With HSE06+BSE, we obtain for C$_3$H$_{12}$AlN [#160] (+2.4% biaxial strain in the (11-20) plane) an exciton binding energy (lowest direct state) of 2.078 eV, a lowest bright exciton energy of 4.678 eV and a refractive index n at 589 nm with electron-hole interaction of 1.697.
With rev-vdW-DF2, we obtain for Br [Cmce] a ρ of 4.399 g/cm3, an average nearest-neighbour interatomic distance of 2.419 Å, a lattice constant a of 6.801 Å, a lattice parameter b of 4.132 Å, a length of lattice vector c of 8.586 Å and a d$_{avg}$ (Br site to first-shell neighbours) of 2.419 Å. As measured, it has a density of 4.05 g/cm³ (solid) and a = 6.598, b = 4.493, c = 8.701 Å (80 K, diffraction, on the paper's own axes).